Computed values

HSE12s predicts that GaNiCoTa (#216) has a calculated VBM–CBM gap of 0.0 eV.
HSE06 hybrid DFT predicts that Co3CrS4 (#215) (+2% biaxial strain in the (001) plane) has a calculated VBM–CBM gap of 0.0 eV.
GW (G₀W₀@r2SCAN) predicts that In2O3 (diindium trioxide) (#12) (+3% biaxial strain in the (001) plane, other dimensions held) has a calculated VBM–CBM gap of 1.4 eV. Experimentally, unstrained In2O3 (cubic, Ia-3) has a band gap of 2.8 eV.
DFT (PBEsol) predicts that TiIn2KCl6 (#146) (-2% uniaxial strain along [1-100]) has a calculated VBM–CBM gap of 0.0 eV.
DD-RSH-CAM gives β-PbO (Pbcm) a calculated VBM–CBM gap of 3.3 eV. Experimentally, it has a band gap of 2.7 eV (at an unstated temperature).
HSE06 hybrid DFT gives NiTa3W2 (#123) (+2.25% shear strain between [001] and [100]) a calculated VBM–CBM gap of 0.0 eV.
GW (G₀W₀@HSE06) gives Li8SnPbO8 (Amm2) a calculated VBM–CBM gap of 4.7 eV.
HSE06+D3(BJ) predicts that C20H17N3O3 (P1) (at 0.5 GPa) has a calculated VBM–CBM gap of 4.2 eV.